Na2LiGaAs2 (Cmce): calculated and measured properties

Volume
- calculated, PBE: 21.32 Å³/atom
- calculated, MACE-MPA-0 (machine-learned potential): 21.3 Å³/atom
- calculated, MACE-MPA-0+D3(BJ) (machine-learned potential): 20.05 Å³/atom
- calculated, r2SCAN: 20.54 Å³/atom
- calculated, HSE06: 20.7 Å³/atom
- lab: 20.82 Å³/atom (diffraction)